Calculated properties

In experiments on LaSb (NaCl type, Fm-3m) at ambient pressure, the band gap is 0 eV (a metal, no gap).
Q: What does AM05 give for NaCl-type LaSb (at p = 0.5 GPa)?
A: The calculated energy band gap is 0.00 eV.

Q: What does r2SCAN give for GaAlN₂ [R3m]?
A: The calculated energy band gap is 3.15 eV.

Q: What does r2SCAN give for LaAsP₂ [C2/m] (+1.5% (010) biaxial strain)?
A: The calculated energy band gap is 0.00 eV.

As measured, SrTiO3 (I4/mcm) has a band gap of 3.22 eV (perovskite, single crystal, 8 K, photoluminescence).
Task: estimate the PBE result for tetragonal SrTiO₃.
Answer: calculated energy band gap 1.92 eV

Experiment gives unstrained BN (hexagonal, P63/mmc) a band gap of 6.4 eV (approximate).
Q: What does r2SCAN give for w-BN (+3% (0001) biaxial strain)?
A: The calculated energy band gap is 5.90 eV.

Q: What does r2SCAN give for Sr₂ZrTiO₆ [I4/m]?
A: The calculated energy band gap is 3.01 eV.

Task: estimate the PBEsol result for LiV₂O₄ [P2₁/m] (-1.5% uniaxial strain parallel to [001]).
Answer: calculated energy band gap 0.00 eV

Task: estimate the HSEsol result for PdCdP4 [Pc].
Answer: calculated energy band gap 0.73 eV

Q: What does PBE give for TaWMo₂ [P2/m]?
A: The calculated energy band gap is 0.00 eV.

As measured, AlSb (F-43m) has a band gap of 1.63 eV (300 K, bulk).
Task: estimate the HSE06@PBE result for zinc-blende AlSb.
Answer: calculated energy band gap 1.77 eV

When Mg0.5Zn0.5O (alloy) is measured, the band gap is 4.5 eV (film).
Q: What does GW (G0W0 from PBE) give for MgZnO2 [P3m1]?
A: The calculated energy band gap is 3.41 eV.

Task: estimate the HSE06@PBE result for TaNbO₅ [I4mm].
Answer: calculated energy band gap 3.15 eV